Task: estimate the PBE+U result for trigonal Eu3STe2 (P-3m1).
Answer: cell volume per atom 33.3 Å³ per atom

Q: What does PET-OMat-S (machine-learned potential) give for lithiophilite (MnLiPO4) (remark: not the ground state)?
A: The cell volume per atom is 11.2 Å³ per atom.
When it is measured, the volume is 10.81 Å³/atom (diffraction).

Q: What does EAM (force field) give for trigonal Mo2W (P-3m1) (-1.2% uniaxial strain along [0001])?
A: The cell volume per atom is 15.7 Å³ per atom.

Q: What does PBEsol give for monoclinic Al6AgAuHf4 (C2/m)?
A: The cell volume per atom is 17.1 Å³ per atom.

Q: What does PET-OMat-S (machine-learned potential) give for orthorhombic Cu2NiCo2Ru3 (C222)?
A: The cell volume per atom is 12.2 Å³ per atom.

Q: What does PBE give for B8 FeO (+1.5% uniaxial strain along [11-20])?
A: The cell volume per atom is 9.7 Å³ per atom.
Experimentally, unstrained FeO (R-3m) has a volume of 10.07 Å³/atom (8 K, diffraction).

Task: estimate the r2SCAN+SOC result for wurtzite CdSe.
Answer: cell volume per atom 28.8 Å³ per atom
As measured, it has a volume of 28.05 Å³/atom (diffraction).

Q: What does PBE+U give for tetragonal TiHfSr2O6 (I4/m)?
A: The cell volume per atom is 13.2 Å³ per atom.

Q: What does PET-OMat-S (machine-learned potential) give for Fe4GeSi3 (R3) (+3% biaxial strain in the (0001) plane)?
A: The cell volume per atom is 11.9 Å³ per atom.

Task: estimate the Stillinger-Weber (force field) result for orthorhombic Cd3Se2Te (Imm2).
Answer: cell volume per atom 29.7 Å³ per atom

Q: What does PBE give for monoclinic Ru5W2Ta3 (P2/m) (-1% biaxial strain in the (001) plane)?
A: The cell volume per atom is 15.5 Å³ per atom.

Q: What does PBEsol give for TlGeI3 (R3m)?
A: The cell volume per atom is 39.6 Å³ per atom.

Task: estimate the PET-MAD-S 1.6+D3(BJ) (machine-learned potential) result for tetragonal Cd2SeTe (P-4m2).
Answer: cell volume per atom 31.4 Å³ per atom

Q: What does MEAM (force field) give for rocksalt TiN (Fm-3m) (+2% uniaxial strain along [001])?
A: The cell volume per atom is 9.7 Å³ per atom.
In experiments on unstrained TiN (Fm-3m), the volume is 9.49 Å³/atom (diffraction).

Task: estimate the PBEsol result for rhombohedral AlAgAu (R3m).
Answer: cell volume per atom 16.4 Å³ per atom

Q: What does PBE give for rhombohedral Ga3BSb4 (R3m)?
A: The cell volume per atom is 27.0 Å³ per atom.

Task: estimate the PBEsol result for tetragonal Cr2ZnO4 (I41/amd).
Answer: cell volume per atom 10.1 Å³ per atom
When Cr2ZnO4 (Fd-3m) is measured, the volume is 10.32 Å³/atom (298 K, diffraction).

Q: What does PET-OMat-S (machine-learned potential) give for FeCoTe2 (Imm2) (-1.2% biaxial strain in the (001) plane)?
A: The cell volume per atom is 17.7 Å³ per atom.

Task: estimate the r²SCAN result for PdSe2 (Pa-3) (-1.5% biaxial strain in the (110) plane).
Answer: cell volume per atom 20.0 Å³ per atom
As measured, unstrained PdSe2 (Pbca) has a volume of 21.20 Å³/atom (diffraction).

Q: What does optB88-vdW give for trigonal NbTaS4 (P-3m1)?
A: The cell volume per atom is 19.7 Å³ per atom.

Task: estimate the rev-vdW-DF2 result for monoclinic Sn2MoS6 (C2/m) (-2% uniaxial strain along [100]).
Answer: cell volume per atom 21.3 Å³ per atom

Q: What does rev-vdW-DF2 give for hexagonal InB3N4 (P-6m2)?
A: The cell volume per atom is 12.1 Å³ per atom.

Task: estimate the PBE result for CuAu-ordered GaAlN2 (P-4m2).
Answer: cell volume per atom 11.2 Å³ per atom

Task: estimate the PET-OMat-S (machine-learned potential) result for orthorhombic PbSn2Si5 (Cmm2).
Answer: cell volume per atom 26.2 Å³ per atom

Q: What does PET-OMAD-S (machine-learned potential) give for monoclinic NbTaAsP (Cm) (-0.75% uniaxial strain along [010])?
A: The cell volume per atom is 16.3 Å³ per atom.

Task: estimate the SevenNet-0 (machine-learned potential) result for ZrSi3O8 (C2).
Answer: cell volume per atom 18.9 Å³ per atom

Task: estimate the PET-OMat-S (machine-learned potential) result for hexagonal NiAs (P63/mmc) (started as wurtzite).
Answer: cell volume per atom 17.2 Å³ per atom
Experimentally, NiAs (Cmc21) has a volume of 14.27 Å³/atom (diffraction).

Task: estimate the MACE-MPA-0 (machine-learned potential) result for Ni4GaAl7 (R3m).
Answer: cell volume per atom 15.2 Å³ per atom

Task: estimate the LDA result for cubic GeSe.
Answer: cell volume per atom 21.0 Å³ per atom
In the lab, GeSe (Pnma) shows a volume of 22.91 Å³/atom (diffraction).

Q: What does PBE give for K2TaNbS6 (Pmm2)?
A: The cell volume per atom is 25.5 Å³ per atom.

Q: What does rVV10 give for Al3Ga3N4Sb2 (P3m1)?
A: The cell volume per atom is 16.4 Å³ per atom.

Q: What does PET-OMat-S (machine-learned potential) give for Ni2PAsS2 (P21) (+1% biaxial strain in the (001) plane)?
A: The cell volume per atom is 15.0 Å³ per atom.